Simulation summary

high quartz (silica), ε_biax = +3% in the (10-10) plane by non-SCC DFTB (tight binding) => energy relative to the unstrained cell 15.63 meV/atom, mean in-plane stress, positive in tension 6.394 GPa
NaY2FeO6 (space group R-3) by GGA-PBEsol => energy of formation -2.47 eV/atom
3R-MoS2 (space group R3m) by GGA-PBEsol => hole mass (harmonic mean over directions) 0.650 m_e; vs experiment: MoS2 (2H, P63/mmc): hole mass = 0.8 m_e (in the basal plane, 20 K, ARPES)
InGa2Al2Sb5 (space group R3m), +2% (0001) biaxial strain, out-of-plane dimension fixed by GGA-PBE => mean distance to the nearest neighbour 2.731 Å, shortest distance from Al to its first shell of neighbours 2.705 Å, longest distance from Al to its first shell of neighbours 2.761 Å
lead sulfide, sheet, lattice parameters set to PbSe values by GGA-PBEsol => calculated band gap 1.60 eV
CdCl2-type nickel chloride, ε_biax = -2% in the (0001) plane by PET-OMat-S+D3(BJ) (machine-learned potential) (remark: without LO-TO splitting) => top optical phonon 274 cm-1
alpha-NbPd3, ε_biax = +1.2% in the (100) plane by PET-OMat-S (machine-learned potential) => volume 15.8 Å³/atom; vs experiment: unstrained NbPd3 (I4/mmm): volume = 14.90 Å³/atom (diffraction)
bct Sn (space group I4/mmm), -1.2% uniaxial strain along [100] by r2SCAN meta-GGA => volume 27.0 Å³/atom; vs experiment: unstrained Sn (I4/mmm): volume = 29.51 Å³/atom (diffraction)
SbB2N3 (space group Cmc2_1) by PBE+D3(BJ) => density of states within about 0.4 eV of the Fermi level 0.180 states/eV per atom
lutetium tantalate (space group P2_1/c) by HSE06@PBE => calculated band gap 5.74 eV
thorium dioxide (space group P4_2/mnm) by r2SCAN meta-GGA (remark: without LO-TO splitting) => top optical phonon 665 cm-1; vs experiment: ThO2 (Fm-3m): highest zone-centre phonon = 466 cm⁻¹ (by Raman spectroscopy, on a single crystal)
TiNb3Ru8Al4 (space group R-3m), ε_biax = -1.2% in the (0001) plane by GGA-PBEsol => lattice constant a 4.263 Å, lattice constant c 42.68 Å, density 9.220 g/cm³, mean distance to the nearest neighbour 2.609 Å, shortest distance from Ru to its first shell of neighbours 2.601 Å, longest distance from Ru to its first shell of neighbours 2.716 Å
ZnSnSeTe (space group R3m) by DFT-LDA => calculated smallest direct gap 0.350 eV
Ni3O4 (space group Fd-3m), +3% (001) biaxial strain, out-of-plane dimension fixed by PET-OMat-S (machine-learned potential) => energy relative to the unstrained cell 15.11 meV/atom, mean in-plane stress, positive in tension 7.612 GPa
NbAs (space group I41md), +3% uniaxial strain along [100] by PET-OMat-S+D3(BJ) (machine-learned potential) => volume 17.4 Å³/atom; vs experiment: unstrained NbAs (I41md): volume = 17.39 Å³/atom (diffraction)
CuAlCr4S8 (space group F-43m) by GGA-PBE => lattice constant a 9.963 Å, density 3.728 g/cm³, mean distance to the nearest neighbour 2.321 Å; vs experiment: a = 9.941 Å (300 K, synchrotron powder XRD)
Ga4Se3S (space group P3m1) by PBEsol+D3 => hole mass (harmonic mean over directions) 0.284 m_e
Pt3CoGeSi3 (space group Pm) by GGA-PBE => energy of formation -0.58 eV/atom
B2 ScAl (space group Pm-3m), ε_biax = -1.5% in the (001) plane by GGA-PBEsol => volume 18.6 Å³/atom
wurtzite indium phosphide by r2SCAN meta-GGA => shear modulus (Hill average) 34.42 GPa, Young's modulus (Hill average) 88.42 GPa, elastic constant C11 118.3 GPa, elastic constant C12 49.36 GPa, elastic constant C13 36.05 GPa; vs experiment: InP (F-43m): Young's modulus = 86 GPa; InP (zincblende, F-43m): shear modulus = 36.5 GPa (isotropic polycrystal average)
La3ScO6 (space group P3m1) by GGA-PBEsol (remark: doubtful) => hole mass (harmonic mean over directions) 4.234 m_e
Ba2HfZrO6 (space group P4/mmm) by GGA-PBE => calculated smallest direct gap 3.475 eV
GaBN2 (space group P3m1) by GGA-PBEsol (remark: without LO-TO splitting) => top optical phonon 1050 cm-1
BaSrTi2O6 (space group P4/mmm) by GGA-PBE => calculated smallest direct gap 1.874 eV; vs experiment: BaSrTi2O6 (alloy, Pm-3m): smallest direct gap = 3.96 eV (film, optical transmittance)